DFT results

Q: What does DFT (PBEsol) give for MnPt$_6$Ni$_5$ (Immm)?
A: The atomic volume is 13.0 Å3/atom.

Q: What does HSE06+D3 give for C$_{18}$H$_{10}$Cl$_2$O$_2$S$_2$ (P$\bar{1}$) (uniaxial strain ε = +0.75% along [100])?
A: The atomic volume is 11.5 Å3/atom.
Measurements on unstrained C18H10Cl2O2S2 (P-1) find a volume of 11.20 Å³/atom (130 K, diffraction).

Q: What does r2SCAN meta-GGA give for IrCoRhAl$_4$ (Amm2) (-2% (001) biaxial strain)?
A: The atomic volume is 13.7 Å3/atom.

Task: estimate the r²SCAN+D3(BJ) result for Bi$_3$Se$_4$ (R$\bar{3}$m) (at a pressure of 0.5 GPa).
Answer: atomic volume 28.6 Å3/atom
As measured, Bi3Se4 (R-3m) at ambient pressure has a volume of 29.67 Å³/atom (diffraction).

Task: estimate the DFT (PBEsol) result for PbCd$_2$HgSe$_4$ (C2).
Answer: atomic volume 30.9 Å3/atom

Task: estimate the PET-OMat-S (machine-learned potential) result for Pb$_5$Se$_2$S$_2$Te (Immm).
Answer: atomic volume 29.9 Å3/atom

Q: What does MACE-MPA-0 (machine-learned potential) give for Fe3Ni7 (C2/m)?
A: The atomic volume is 11.2 Å3/atom.

Q: What does DFT (PBEsol) give for Lu$_2$SSe$_2$ (Immm) (uniaxial strain ε = -2% along [001])?
A: The atomic volume is 24.7 Å3/atom.

Q: What does r2SCAN meta-GGA give for L12 CoPt$_3$ (remark: doubtful: the run may have ended in a false, metastable or unconverged electronic or spin state)?
A: The atomic volume is 14.4 Å3/atom.
As measured, it has a volume of 14.06 Å³/atom (diffraction).

Task: estimate the r2SCAN meta-GGA result for Ga$_8$P$_7$Sb (I$\bar{4}$2m) (-0.8% (001) biaxial strain).
Answer: atomic volume 21.0 Å3/atom

Task: estimate the PET-MAD-S 1.6 (machine-learned potential) result for TiMoRu2 (P4/mmm).
Answer: atomic volume 14.6 Å3/atom

Q: What does DFT (PBEsol) give for HfZr$_7$C$_4$P (R3m)?
A: The atomic volume is 16.8 Å3/atom.

Task: estimate the DFT (PBEsol) result for Nb$_4$Ga$_3$ (P6/mmm) (uniaxial strain ε = +1% along [1$\bar{1}$00]).
Answer: atomic volume 16.1 Å3/atom

Q: What does HSE06 hybrid DFT give for Cd2Hg4Se3Te3 (P3m1)?
A: The atomic volume is 32.3 Å3/atom.

Task: estimate the r2SCAN meta-GGA result for AgPt4Zn3 (I4/mmm).
Answer: atomic volume 14.7 Å3/atom

Task: estimate the vdW-DF-C09 result for Cs$_2$CuAuI$_6$ (I4/mmm).
Answer: atomic volume 37.3 Å3/atom

Q: What does r2SCAN meta-GGA give for Mn3AuN (P-4m2) (-1.5% biaxial strain in the (110) plane)?
A: The atomic volume is 12.9 Å3/atom.

Task: estimate the DFT (PBEsol) result for Cs4Ag2PAs (Amm2) (+1.6% biaxial strain in the (100) plane).
Answer: atomic volume 34.8 Å3/atom

Task: estimate the DFT-LDA result for PbFCl-type LaSF (+0.5% (001) biaxial strain).
Answer: atomic volume 18.2 Å3/atom
In the lab, unstrained LaSF (P4/nmm) shows a volume of 19.09 Å³/atom (diffraction).

Q: What does rVV10 give for C$_{14}$F$_8$S$_2$ (P2$_1$/c)?
A: The atomic volume is 12.8 Å3/atom.

Task: estimate the DFT (PBEsol) result for U$_2$Pd$_2$Sn (P4/mbm).
Answer: atomic volume 21.1 Å3/atom

Q: What does PET-MAD-S 1.6 (machine-learned potential) give for Rb$_2$LiGaF$_6$ (Fm$\bar{3}$m)?
A: The atomic volume is 13.6 Å3/atom.
Experiment gives Rb2LiGaF6 (R-3m) a volume of 14.17 Å³/atom (diffraction).

Q: What does r2SCAN meta-GGA give for CaSnSb2O8 (C2/m)?
A: The atomic volume is 12.5 Å3/atom.

Q: What does SOGGA give for Sr$_2$Pd$_4$As$_3$Sb (P$\bar{4}$m2)?
A: The atomic volume is 20.0 Å3/atom.

Q: What does SevenNet-l3i5 (machine-learned potential) give for ZnGa2S2TeSe (P1)?
A: The atomic volume is 25.2 Å3/atom.

Q: What does DFT (PBEsol) give for Ru$_3$AgCu$_4$ (P2/m)?
A: The atomic volume is 12.9 Å3/atom.

Task: estimate the r²SCAN+D3(BJ) result for Mo$_3$Pt$_5$ (P4/mmm).
Answer: atomic volume 15.0 Å3/atom

Task: estimate the SevenNet-0 (machine-learned potential) result for TiRuAs$_2$O$_8$ (Amm2).
Answer: atomic volume 12.9 Å3/atom

Q: What does DFT (PBEsol) give for MnFe$_4$Al$_3$ (P4/mmm)?
A: The atomic volume is 11.2 Å3/atom.

Task: estimate the r2SCAN meta-GGA result for PbTa2O6 (P4/mmm).
Answer: atomic volume 13.9 Å3/atom

Task: estimate the DFT (PBEsol) result for VPd$_5$ (Cmmm) (-1.6% (100) biaxial strain).
Answer: atomic volume 14.0 Å3/atom

Task: estimate the GFN1-xTB (tight binding) result for Sn$_4$GeSi$_7$ (P3m1).
Answer: atomic volume 25.2 Å3/atom